DFT results

With PBE+D3(BJ), we obtain for a sheet of HfNCl (Pmmn) (1 layer) a cleavage energy E_cl of 0.2 J/m². Calculations on ScTiCo4 (F-43m) with PBE yield a D(E) averaged from about 0.4 eV below to about 0.4 eV above E_F of 1.307 states/eV per atom, a spin polarization ratio near the Fermi energy of -34.56 % and a highest spin magnetic moment among all atomic sites of 0.898 μ_B. With PW91, we obtain for Al_{Si} (site 1 of 2) in Ge2Si (P3m1) (+4.5% biaxial strain in the (0001) plane (cubic {111}), 1 in 8 substituted) (remark: doubtful: it includes the strain energy of another functional's geometry) a substitution energy E_sub of 0.1 eV. Measurements on MgV2O6 (C2/m) find a volume of 11.28 Å³/atom (diffraction). Calculations on magnesium metavanadate (C2/m) with PBEsol yield a volume of 13 Å³/atom. Calculations on Nb2W2S5Te3 (Cm) with PBE+D3(BJ) yield a mixing enthalpy with respect to Cm W4S5Te3 and Cm Nb4S5Te3 of 4.988 meV/atom. Calculations on V_{Fe}[0] (next to 8 Fe) in Fe5Co3 (Im-3m) (32-atom host supercell, Co-rich regime) with PET-OMat-S (machine-learned potential) yield a formation enthalpy of 1.6 eV. With AM05, we obtain for Cu_{i}[0] in Ge2BiSb3Te8 (P1) (28-atom cell, μ_i = μ_i(pure element)) (remark: doubtful: it includes the strain energy of another functional's geometry) a formation enthalpy of 0.5 eV. In experiments on Mo0.5W0.5Se2 (monolayer, P63/mmc), the optical gap is 1.57 eV (monolayer, 300 K, photoluminescence). Calculations on a neutral Mo-on-Se antisite (next to 2 Mo and 1 W) in WMoSe4 (Pmma) (24-atom cell) with HSEsol yield a calculated maximum bandgap in the neighbourhood of the Fermi energy of 0.895 eV, a calculated gap between the highest occupied and lowest unoccupied levels of 0.895 eV, a net spin magnetisation per cell of 2 μ_B and a highest spin magnetic moment among all atomic sites of 2.104 μ_B. As measured, Si0.5Ge0.5 (alloy, amorphous) has an optical gap of 1.45 eV (film, hydrogenated a-Si,Ge:H, about 50 at.% Ge, glow discharge, Tauc plot). With r2SCAN, we obtain for the (10-10) surface of wurtzite SiGe (P63mc) (16.9 Å film, hydrogen-capped) a calculated band gap E_g of 0.9 eV. With PBE, we obtain for a neutral P-on-Pd antisite in NaPdPSe4 (Fmmm) (28-atom cell, from the pure elements) (remark: doubtful: it includes the strain energy of another functional's geometry) a formation enthalpy of 1.6 eV. With PBE, we obtain for a neutral Sn-on-Si antisite in Sn2SiGeC4 (P-4m2) (32-atom cell, from the pure elements) (remark: doubtful: it includes the strain energy of another functional's geometry) a formation enthalpy of 2.5 eV. Experiment gives WN (phase not stated) a work function of 5 eV (capacitor top electrode material). With PBEsol, we obtain for δ-tungsten mononitride(11-20) (P-6m2) (4.3 Å slab) a WF of 4.5 eV. With rev-vdW-DF2, we obtain for GeSnO4(010) (Cmmm) (10.0 Å slab) (remark: doubtful: it includes the strain energy of another functional's geometry) a surface energy γ of 1.4 J/m². In experiments on Ta2O5 (phase not stated), the electron affinity is 3.3 eV. Calculations on the (010) surface of Ta2O5 (Cmmm) (6.6 Å film) with HSE06@PBE yield an electron affinity χ of 3.1 eV. With PBE0, we obtain for Li2Ge2TaNbO10 (P21/m) a calculated band gap E_g of 5.9 eV. Calculations on costibite cobalt sulfoantimonide(100) (8.9 Å slab) with PBEsol yield a WF of 4.8 eV. With PET-OMAD-S (machine-learned potential), we obtain for Ti2WSi2Ge4 (C2) an E_form of -0.4 eV atom⁻¹. With r2SCAN+rVV10, we obtain for aluminum orthoniobate (Pbcn) a softest optical mode frequency at q = 0 (negative if unstable) of 95.68 cm⁻¹. Experiment gives WO3 (P21/c) a volume of 13.24 Å³/atom (diffraction). Calculations on ReO3-type tungstia with PBEsol yield a volume of 14 Å³/atom. With MEAM (force field), we obtain for CoNi (P-6m2) a volume of 11 Å³/atom. With PET-OMAD-S (machine-learned potential), we obtain for W2Mo(001) (Fmmm) (20.0 Å slab) a surface energy γ of 3.5 J/m². Calculations on Ge_{Al} in C15 yttrium dialuminide (site fraction 1/16) with r2SCAN yield a substitution energy E_sub of -0.1 eV. Calculations on TiAuCu2(110) (P4/mmm) (8.9 Å slab) with PBEsol yield a mean nearest-neighbor separation of 2.582 Å, a film thickness measured between the outermost atomic centers of 6.766 Å and a shortest interatomic distance of 2.535 Å. Calculations on AuAg (R-3m) with PBE yield a D(E) averaged from about 0.2 eV below to about 0.2 eV above E_F of 0.284 states/eV per atom and a Fermi velocity averaged over the Fermi surface of 13.26 10⁵ m/s.